DFT results

Within r2SCAN+U, Ni3O4 in C2/m is found to have a volume of 9.8 Å3/atom.
Within r2SCANh, cubic tin tungstate is found to have a volume of 16.6 Å3/atom. In the lab, SnWO4 (Pnna) shows a volume of 13.65 Å³/atom (diffraction).
Within r2SCAN+D4, Al2C in R-3m is found to have a volume of 12.2 Å3/atom.
Within r2SCAN+U, VWO5 in Pmn21 is found to have a volume of 12.9 Å3/atom.